DFT results

SnP2O6 in C2
functional: PBE
ΔEf: -1.95 eV atom⁻¹

LuPaRh2 in Pmn2_1, orthorhombic
functional: r²SCAN
ΔEf: -0.89 eV atom⁻¹

LaMgZn in P-62m
functional: PBE
crystallographic density Dx: 4.98 g cm⁻³
E_coh per atom: 2.55 eV atom⁻¹
total density of states (TDOS) at EF: 0.97 per eV per atom

HfPdZn in P-62m
functional: r²SCAN
ΔEf: -0.57 eV atom⁻¹

NaCa3TaN4 in P-1, triclinic
functional: PBE
crystallographic density Dx: 4.31 g cm⁻³
E_coh per atom: 5.02 eV atom⁻¹

ordered Mg0.5Cd0.5S in Pmc2_1, orthorhombic
functional: HSEsol
computed smallest direct band-gap energy Eg,dir: 3.21 eV
crystallographic density Dx: 3.56 g cm⁻³
E_compound − E_competing phases: 27 meV atom⁻¹

Co5(PO4)3 in P1, triclinic
functional: r²SCAN
magnetization M: 0.00 μB/atom

NaMn2ScO4 in Cmmm
functional: r2SCAN+U
maximum local magnetic moment: 4.27 μ_B
μ_0M_s: 0.00 T
FM stabilisation energy against the most favourable competing order: -49.4 meV per magnetic atom

KMnH3 in P6_3/mmc, hexagonal
functional: r²SCAN
maximum local magnetic moment: 2.94 μ_B
μ_0M_s: 0.61 T
Fermi-level spin polarization magnitude: 47 %
FM stabilisation energy against the most favourable competing order: 6 meV per magnetic atom

Mg3TiCu2 in P4/nmm, tetragonal
functional: r²SCAN
crystallographic density Dx: 4.05 g cm⁻³
E_compound − E_competing phases: 30 meV atom⁻¹
E_coh per atom: 3.00 eV atom⁻¹
total density of states (TDOS) at EF: 0.36 per eV per atom

Rh2FeSi in I4/mmm, tetragonal
functional: r²SCAN
ΔEf: -0.56 eV atom⁻¹

Hf7Ge2O18 in P321
functional: HSE06
computed smallest direct band-gap energy Eg,dir: 5.68 eV
crystallographic density Dx: 8.90 g cm⁻³

Cs2PdI6 in I4/mmm, tetragonal
functional: HSE06
computed smallest direct band-gap energy Eg,dir: 1.30 eV

SrGe2 in Cmmm, orthorhombic
functional: r²SCAN
ΔEf: -0.52 eV atom⁻¹

Co5B2P in I4/mcm, tetragonal
functional: PBEsol
magnetization M: 0.23 μB/atom

ScNiGeH in P4/nmm, tetragonal
functional: r²SCAN
maximum local magnetic moment: 0.45 μ_B
μ_0M_s: 0.14 T
Fermi-level spin polarization magnitude: 7 %
FM stabilisation energy against the most favourable competing order: 4 meV per magnetic atom

TlGaF4 in I4/mcm
functional: r2SCAN+rVV10
crystallographic density Dx: 6.74 g cm⁻³
E_compound − E_competing phases: 12 meV atom⁻¹
E_coh per atom: 4.14 eV atom⁻¹

Sc2Co3In in P6_3/mmc, hexagonal
functional: r²SCAN
computed band gap Eg: 0.00 eV

Lu2AuO2I3 in P-1, triclinic
functional: r²SCAN
ΔEf: -2.17 eV atom⁻¹

CsNaH2Se2 in I4/m
functional: r2SCAN+rVV10
volume per atom: 25.0 Å³ per atom

PdPtS2 in Pmmm, orthorhombic
functional: HSE06
computed smallest direct band-gap energy Eg,dir: 1.19 eV

NaRuP3 in P2_13, cubic
functional: HSE06
computed band gap Eg: 1.75 eV

Cd2CrO4 in Fd-3m, cubic, double counting: following, kelvin: 600
functional: PBEsol+DMFT at 600 K
relative spectral weight of the magnetic ions at the poorer edge of that gap: 67 %

KNiCrF6 in P-31c, trigonal
functional: r2SCAN+U+rVV10
remark: the magnetic order is undecided
maximum local magnetic moment: 2.41 μ_B
μ_0M_s: 0.09 T
FM stabilisation energy against the most favourable competing order: 0.0 meV per magnetic atom

SrRhO3 in Pnma, orthorhombic
functional: r²SCAN
crystallographic density Dx: 6.53 g cm⁻³
E_compound − E_competing phases: 19 meV atom⁻¹
E_coh per atom: 4.99 eV atom⁻¹
total density of states (TDOS) at EF: 0.41 per eV per atom

Li2NiFe3F12 in P321, trigonal
functional: r2SCAN+U
ΔEf: -2.69 eV atom⁻¹

LiAcSiO4 in Pbcn, orthorhombic
functional: HSE06
computed band gap Eg: 6.48 eV

SrSO4·2H2O in C2/c
functional: an optimally tuned hybrid (PBE-based)
tuned fraction of short-range exact exchange: 41.6 %
spread of the Wannier function used for tuning: 3.11 Å²

GaSbCl6 in Cc
functional: r2SCAN+rVV10
volume per atom: 33.1 Å³ per atom
lab value: GaSbCl6 (P21/c): volume = 29.48 Å³/atom (diffraction)

CaF2 in P4/nmm, tetragonal
functional: PBE
volume per atom: 13.4 Å³ per atom
lab value: CaF2 (Fm-3m): volume = 13.50 Å³/atom (100 K, diffraction)

Li5CCl in P4/mmm, tetragonal
functional: r2SCAN+rVV10
magnetization M: 0.00 μB/atom

CoO(OH) in R3m, rhombohedral, spin polarization neglected
functional: r²SCAN
rigidity modulus: 66 GPa
E-modulus: 173 GPa